First-principles data

crystal	symmetry	observed	method	remark	E_form [eV atom⁻¹]
LaSnSbSe6	P312	-	MACE-MPA-0 (machine-learned potential)	-	-0.57
Au-Cu compound AuCu	I4_1/amd	AuCu (P4/mmm): formation enthalpy = -18 kJ/mol (320 K)	DFT-HSE06	doubtful: it includes the strain energy of another functional's geometry	-0.07
ordered PbS0.75Te0.25	Cmmm	-	MACE-MPA-0 (machine-learned potential)	-	-0.48
LuMoN3 (lutetium molybdenum nitride)	Ama2	-	WC	doubtful: it includes the strain energy of another functional's geometry	-0.93
LiSc2NbO6 (lithium scandium niobium oxide)	R3	-	DFT (LDA)	doubtful: it includes the strain energy of another functional's geometry	-3.41
MgScInS4 (magnesium scandium indium sulfide)	Imma	-	DFT (LDA)	doubtful: it includes the strain energy of another functional's geometry	-1.42
Mo-Ru-Ni compound MoRu2Ni	P-6m2	-	DFT-HSE06	-	0.23
Sc2PbSnO6 (scandium lead tin oxide)	R-3	-	TM	doubtful: it includes the strain energy of another functional's geometry	-2.47
inverse Heusler Fe2CoGe	-	-	revTPSS	-	-0.26
SrHg2Sn2	I4/mmm	-	DFT-HSE06	-	-0.34
Na2GeTeO6	R-3	-	RPA@r2SCAN	-	-1.61
LiAgIn2Se4 (lithium silver indium selenide)	I-4	-	AM05	-	-0.62